Simulation summary

Formula & Space group & Case & Theory & Remark & Result & lab value \\
\hline
Ge8S3Se5 & C2/m & at 0.5 GPa & r²SCAN & - & cell length a 13.51 angstrom; b lattice parameter 7.798 angstrom; unit-cell parameter c 6.761 angstrom; ρ 5.301 g/cm^3; mean nearest-neighbour (NN) spacing 2.735 angstrom; min. Ge–1NN distance 2.712 angstrom & - \\
HfSSe & - & sheet & PBE & - & ionization potential 5.82 eV & - \\
Bi$_2$I$_2$MoW & P$\bar{6}$m2, #187 & - & rev-vdW-DF2 & - & ρ 10.36 g/cm^3; mean nearest-neighbour (NN) spacing 2.856 angstrom; cell length a 3.414 angstrom; unit-cell parameter c 15.12 angstrom; mean bond length between the Bi site and its 3 nearest neighbours 2.882 angstrom & - \\
HfNbN2 & C2/m & C2/m order & r2SCAN+rVV10 & doubtful: it includes the strain energy of another functional's geometry & ΔE vs. Cm order -17.57 meV atom⁻¹ & - \\
BiC$_2$Ta & P6$_3$mc, #186 & - & PBE+D3(BJ) & doubtful & electronic DOS in a window of about ±0.2 eV centered on the Fermi energy 0.199 states/eV per atom & - \\
AuCoSn$_8$ & C222, #21 & - & r²SCAN & - & electronic DOS in a window of about ±0.2 eV centered on the Fermi energy 0.352 states/eV per atom & - \\
NbTa & Cmmm, #65 & - & PBEsol & - & formation energy per atom 0.00 eV per atom & - \\
hafnium zirconate (HfZrO$_4$) & P$\bar{4}$m2, #115 & biaxially strained by +1% in the (001) plane & PBEsol & - & mean atomic volume 11.1 Å³ per atom & - \\
MoSe$_8$V$_2$W & P$\bar{6}$m2, #187 & - & PBE & - & magnetic moment 0.15 μ_B/atom & - \\
MgO$_2$Zn & R3m, #160 & biaxially strained by +1.2% in the (0001) plane & rigid-ion Morse (force field) & - & elastic strain energy 2.457 meV atom⁻¹; average in-plane stress (tensile positive) 2.731 GPa & - \\
BiHf$_2$KO$_6$ & Pmm2, #25 & ε_[010] = -3%, uniaxial & PBE & - & mean atomic volume 14.2 Å³ per atom & - \\
Al$_2$LaO$_6$Y & R32, #155 & ε_[11$\bar{2}$0] = +3.6%, uniaxial & r2SCAN+D3(BJ) & - & mean atomic volume 10.7 Å³ per atom & - \\
Na$_2$NbO$_6$Ta & P4/mmm, #123 & biaxially strained by -1% in the (001) plane & PET-OMat-S (machine-learned potential) & - & mean atomic volume 12.5 Å³ per atom & - \\
cadmium dichloride (CdCl$_2$) & R$\bar{3}$m, #166 & - & PBEsol+D3(BJ) & - & mean atomic volume 23.2 Å³ per atom & volume 24.94 Å³/atom (diffraction) \\
Ir$_2$MoRh & P3m1, #156 & - & SevenNet-0 (machine-learned potential) & - & mean atomic volume 14.8 Å³ per atom & - \\
CoMnP$_2$V$_2$ & R3m, #160 & - & PBE & - & second-order elastic constant C$_{44}$ 95.42 GPa & - \\
F$_4$PdSr & I4/mcm, #140 & in the unit cell of BaPdF$_4$ & PBEsol & doubtful & reciprocal of the direction-averaged inverse hole effective mass 5.491 m0 & - \\
Ga$_2$O$_6$SrTi & R32, #155 & - & LAK & - & formation energy per atom -2.50 eV per atom & - \\
Mg2Cd2SeTe3 & Cm & +1.6% uniaxial strain along [001] & HSE06@PBE & - & calculated lowest direct band-gap energy E$_{dir}$ 1.914 eV & - \\
SiO2 & I-4 & - & HSEsol & - & calculated band gap E$_g$ 7.46 eV & SiO2 (amorphous, fused silica): band gap 8.9 eV \\
HfNb$_2$O$_9$Pb$_3$ & Cmmm, #65 & ε = +3% along [010], all other strain components zero & PBE & - & electronic DOS in a window of about ±0.4 eV centered on the Fermi energy 0.328 states/eV per atom; elastic strain energy 8.773 meV atom⁻¹; stress along the uniaxial loading direction (positive for tension) 6.821 GPa & - \\
Co2NiSi6 & Fmmm & - & PET-OMAD-S (machine-learned potential) & - & mean atomic volume 12.6 Å³ per atom & - \\
hafnium titanate (HfTiO$_4$) & P2$_1$/m, #11 & ε = +3.6% along [010], all other strain components zero & PBEsol & - & elastic strain energy 9.789 meV atom⁻¹; stress along the uniaxial loading direction (positive for tension) 8.304 GPa & - \\
MgSSeZn & P3m1, #156 & - & PBEsol+U & - & conduction-band effective mass 0.18 m0 & - \\